DFT results

Task: estimate the GGA-PBEsol result for a nanosheet of GeGa2Te4 (remark: without LO-TO splitting).
Answer: highest phonon wavenumber at q = 0 (without LO–TO splitting) 195 1/cm

Q: What does GGA-PBE give for YPb2TaO6 in P4/mmm (remark: without LO-TO splitting)?
A: The highest phonon wavenumber at q = 0 (without LO–TO splitting) is 773 1/cm.

Q: What does GGA-PBEsol give for LaTaO4 in P2/c (-1% uniaxial strain along [001]) (remark: without LO-TO splitting)?
A: The highest phonon wavenumber at q = 0 (without LO–TO splitting) is 778 1/cm.
Experiment gives unstrained LaTaO4 (P21/c) a highest zone-centre phonon of 832 cm⁻¹ (polycrystal, 97.5% dense, infrared reflectivity fit).

Q: What does GFN1-xTB (tight binding) give for zincblende BP (-3% uniaxial strain along [110]) (remark: without LO-TO splitting)?
A: The highest phonon wavenumber at q = 0 (without LO–TO splitting) is 814 1/cm.
In the lab, unstrained BP (zinc blende, F-43m) shows a highest zone-centre phonon of 794 cm⁻¹ (300 K, Raman scattering).

Q: What does SevenNet-0 (machine-learned potential) give for Hf2GeO6 in I4/mmm (remark: without LO-TO splitting)?
A: The highest phonon wavenumber at q = 0 (without LO–TO splitting) is 654 1/cm.

Task: estimate the GGA-PBEsol result for ordered Al0.25In0.75 in Pm-3m (remark: without LO-TO splitting).
Answer: highest phonon wavenumber at q = 0 (without LO–TO splitting) 145 1/cm

Task: estimate the PET-OMat-S (machine-learned potential) result for Cu3Au-type Ni3Pt (remark: without LO-TO splitting).
Answer: highest phonon wavenumber at q = 0 (without LO–TO splitting) 255 1/cm

Task: estimate the GGA-PBEsol result for BaSrTa2O6 in P4/mmm (remark: without LO-TO splitting).
Answer: highest phonon wavenumber at q = 0 (without LO–TO splitting) 667 1/cm

Q: What does revPBE give for B2 AlPd in Pm-3m (+1.6% uniaxial strain along [110]) (remark: without LO-TO splitting)?
A: The highest phonon wavenumber at q = 0 (without LO–TO splitting) is 228 1/cm.

Task: estimate the GFN1-xTB (tight binding) result for ordered Sn0.25Si0.75 in R3m (+1.5% uniaxial strain along [11-20], other dimensions held) (remark: without LO-TO splitting).
Answer: highest phonon wavenumber at q = 0 (without LO–TO splitting) 450 1/cm

Task: estimate the SevenNet-l3i5 (machine-learned potential) result for Au7Cu3 in C2 (remark: without LO-TO splitting).
Answer: highest phonon wavenumber at q = 0 (without LO–TO splitting) 178 1/cm

Task: estimate the SevenNet-0 (machine-learned potential) result for Pd2Si in Pnma (remark: without LO-TO splitting).
Answer: highest phonon wavenumber at q = 0 (without LO–TO splitting) 343 1/cm

Task: estimate the GGA-PBE result for RbCl in Pm-3m (+2% biaxial strain in the (111) plane) (remark: without LO-TO splitting).
Answer: highest phonon wavenumber at q = 0 (without LO–TO splitting) 95 1/cm
When RbCl (Fm-3m) is measured, the highest zone-centre phonon is 118 cm⁻¹ (film, far-infrared transmission).

Q: What does rSCAN give for NbAs in I41md (remark: without LO-TO splitting)?
A: The highest phonon wavenumber at q = 0 (without LO–TO splitting) is 268 1/cm.
In experiments on NbAs (I41md), the highest zone-centre phonon is 268.2 cm⁻¹ (non-centrosymmetric body-centred tetragonal (NbAs type), single crystal, 300 K, polarized micro-Raman).

Q: What does GGA-PBEsol give for ordered Hf0.5Zr0.5S2 in I-4m2 (remark: without LO-TO splitting)?
A: The highest phonon wavenumber at q = 0 (without LO–TO splitting) is 329 1/cm.

Task: estimate the PBE+D3(BJ) result for ordered W0.5Mo0.5Se2 in P-6m2 (+4.5% biaxial strain in the (0001) plane) (remark: without LO-TO splitting).
Answer: highest phonon wavenumber at q = 0 (without LO–TO splitting) 334 1/cm